Computed values

Task: estimate the DFT (PBEsol) result for Rb2NaIrBr6 [C2/m].
Answer: cell parameter a 12.70 Å, unit-cell parameter b 7.331 Å, unit cell dimension c 7.044 Å, density ρ 4.385 g/cm3, mean nearest-neighbor separation 2.730 Å and average distance between Rb and its 9 nearest neighbours 3.604 Å

Task: estimate the hybrid DFT (HSE06) result for the (010) surface of BaNb2O6 [C2/m] (7.8 Å film).
Answer: computed direct gap Eg,dir 5.237 eV
Measurements on bulk BaNb2O6 (C2221) find a band gap of 3.77 eV (powder, diffuse reflectance).

Q: What does hybrid DFT (HSE06) give for ordered Cs₀.₂₅Li₀.₇₅Ta₀.₅Nb₀.₅S₃ [#12] (remark: doubtful: the cell and its end members may not have kept one structure)?
A: The excess enthalpy over a mechanical mixture of Im3̄ CsLi₃Ta₄S₁₂ and Im3̄ CsLi₃Nb₄S₁₂ is -0.146 meV per atom.

Task: estimate the PET-MAD-S 1.6 (machine-learned potential) result for ScHfP₂ [#166].
Answer: softest optical mode frequency at q = 0 (negative if unstable) 146.0 cm⁻¹

Q: What does DFT (PBEsol) give for a (001) slab of VOF [#62] (10.3 Å thin film)?
A: The magnetic moment is 0.7 μ_B/atom.

Q: What does SevenNet-0 (machine-learned potential) give for an aluminum dopant on a zinc site (Al_Zn) in ordered Cd₀.₇₅Zn₀.₂₅S₀.₂₅Se₀.₇₅ [#38] (1 in every 4 substituted)?
A: The substitution energy E_sub is -0.6 eV.

Task: estimate the DFT (r2SCAN) result for the neutral hydrogen interstitial (Hᵢ) in GaP [#166] (supercell of 28 atoms, under phosphorus-rich conditions).
Answer: formation energy 1.9 eV

Q: What does DFT (r2SCAN) give for La5YSb6 [C2/m]?
A: The mean density of states in a window of roughly ±0.4 eV centred on EF is 0.126 states/eV per atom.

Q: What does OFR2 give for VPt₄ [#87]?
A: The mean density of states in a window of roughly ±0.2 eV centred on EF is 1.204 states/eV per atom.

Task: estimate the MACE-MPA-0 (machine-learned potential) result for SrPd2As4 [I4/mmm].
Answer: frequency of the highest optical mode at Γ in the computed cell 243.7 cm⁻¹

Task: estimate the MACE-MPA-0 (machine-learned potential) result for a neutral hafnium monovacancy (V_Hf) (site 1 of 2) in HfTaNbN₃ [#156] (48-atom cell, chemical potentials of the pure elements).
Answer: formation energy 2.1 eV

Task: estimate the SCAN+rVV10 result for Ca₂ZrO₄ [#55].
Answer: computed energy gap 4.3 eV

Q: What does hybrid DFT (HSE06) give for a (100) slab of GdScSi [#139] (8.3 Å thin film) (remark: doubtful: it includes the strain energy of another functional's geometry)?
A: The specific surface energy is 1.3 J m⁻².

Q: What does DFT (r2SCAN) give for an antimony dopant on a cadmium site (Sb_Cd) in Ag₂CdSiSSe₃ [#8] (1 in every 4 substituted)?
A: The cell parameter a is 8.376 Å, the unit-cell parameter b is 8.250 Å, the unit cell dimension c is 7.105 Å, the ⟨dNN⟩ (dopant site, 4-fold coordination) is 2.787 Å and the relative change in volume per atom is 1.161 %.

Task: estimate the DFT (r2SCAN) result for Tl₃OAt [#194].
Answer: formation energy per atom -0.7 eV/atom

Q: What does DFT (PBEsol) give for Ni₇Cu₂ [#162] (remark: without LO-TO splitting)?
A: The highest-frequency Γ mode without LO–TO splitting is 279 cm⁻¹.

Task: estimate the hybrid DFT (HSE06) result for the (001) surface of LiBeN [P21/c] (7.1 Å film).
Answer: electron affinity (EA) 3.2 eV

Q: What does hybrid DFT (HSE06) give for a (001) slab of TaIrSi [#62] (14.5 Å thin film)?
A: The mean density of states in a window of roughly ±0.2 eV centred on EF is 0.457 states/eV per atom.

Task: estimate the hybrid DFT (HSE06) result for a thallium dopant on an indium site (Tl_In) (site 1 of 2) in InSnSb [#160] (1 in every 8 substituted).
Answer: mean density of states in a window of roughly ±0.4 eV centred on EF 0.359 states/eV per atom

Q: What does rev-vdW-DF2 give for a sheet of MgNi3F8 [R-3m] (2 layers)?
A: The cleaving energy is 0.2 J m⁻².

Q: What does hybrid DFT (HSE06) give for a selenium dopant on a carbon site (Se_C) (6-fold site) in Al₆C₃N₂ [#166] (1 in every 12 substituted)?
A: The substitution energy E_sub is 2.7 eV.

Q: What does DFT (PBEsol) give for a neutral palladium monovacancy (v_Pd) (site 3 of 5) in ScVPd₁₄ [#123] (32 atoms/cell)?
A: The mean density of states in a window of roughly ±0.4 eV centred on EF is 1.162 states/eV per atom, the degree of spin polarisation around EF is 7.10 % and the max. atomic spin moment ms is 0.712 Bohr magnetons.

Task: estimate the PET-OMat-S (machine-learned potential) result for a neutral zinc monovacancy (V_Zn) (site 1 of 6) in ordered Cd₀.₂₅Zn₀.₇₅O [#6] (32-atom cell, chemical potentials of the pure elements).
Answer: formation energy 5.5 eV

Task: estimate the DFT (r2SCAN) result for a neutral platinum monovacancy (V_Pt) (site 3 of 3) in ordered YPt₂In₀.₅Ga₁.₅ [#115] (30 atoms/cell).
Answer: mean density of states in a window of roughly ±0.4 eV centred on EF 0.458 states/eV per atom